DFT results

Compound & Space group & System & Functional & Theoretical E$_{gap}$ [eV] & experiment \\
\hline
strontium magnesium tungstate & I4/m & +1% uniaxial deformation along [001] & HSE06@PBE & 4.95 & unstrained Sr2MgWO6 (I4/m): band gap 3.6 eV (powder, diffuse reflectance) \\
Ga$_2$Al$_2$AsP$_3$ & Fmm2 & -1% uniaxial deformation along [010] & GW (G₀W₀@PBE) & 1.87 & - \\